First-principles data

## trigonal AgCuAl3 (11-20) surface [P3m1], film 8.4 angstroms in thickness
PBEsol results
electronic density of states near the Fermi level (within about 0.2 eV): 0.328 states/eV per atom

## trigonal Mo2S3Te [P3m1], neutral lithium interstitial defect, 36-atom supercell, referenced to the pure elements
LDA results
remark: doubtful: it includes the strain energy of another functional's geometry
defect formation enthalpy ΔH_f: -0.53 eV

## orthorhombic GeTiO4 [Cmmm], vanadium substitutional on titanium, 1 in every 4 substituted
PBE results
lattice parameter along the a axis: 6.459 angstrom
lattice parameter b: 6.471 angstrom
c lattice constant: 2.915 angstrom
avg. dopant–NN distance (6 neighbors): 1.943 angstrom
change in cell volume per atom: -0.964 %

## ZnAl2 [P-3m1], (10-10) surface, 9.7 Å film
PBE results
electronic density of states near the Fermi level (within about 0.2 eV): 0.358 states/eV per atom

## hexagonal Ru3Ni [P-6m2], +1% biaxial strain in the (0001) plane
PBE results
electronic density of states near the Fermi level (within about 0.4 eV): 1.096 states/eV per atom

## rhombohedral gallium(II) sulfide [R-3m], free-standing 2D crystal, 3-layer-thick film
HSE06@PBE results
theoretical minimum direct band gap: 2.636 eV
measured: GaS (3-layer polytype, R-3m): band gap 2.55 eV (film, room-temperature photoluminescence)

## hexagonal Cu3Sn [P63/mmc], neutral missing tin atom, tin-rich, 24 atoms/cell
PBEsol results
defect formation enthalpy ΔH_f: 1.88 eV

## monoclinic NaLiC2 [C2], neutral hydrogen interstitial defect, 24-atom supercell, referenced to the pure elements
rev-vdW-DF2 results
remark: doubtful: it includes the strain energy of another functional's geometry
defect formation enthalpy ΔH_f: 2.09 eV

## rhombohedral yttrium orthoaluminate [R32]
r2SCAN results
electron effective mass m*: 0.52 m_e

## SnSe2 [Fd-3m]
SevenNet-l3i5 (machine-learned potential) results
average volume per atom: 28.5 Å³/atom
measured: SnSe2 (P-3m1): volume 25.74 Å³/atom (diffraction)

## Ge4TeS3, free-standing 2D crystal
PBE0@PBE results
conduction band minimum below the vacuum level: 2.74 eV

## B31 rhodium germanide
PBE results
remark: doubtful: it includes the strain energy of another functional's geometry
formation energy per atom: -0.52 eV atom⁻¹
measured: formation enthalpy -113.8 kJ/mol (direct synthesis calorimetry)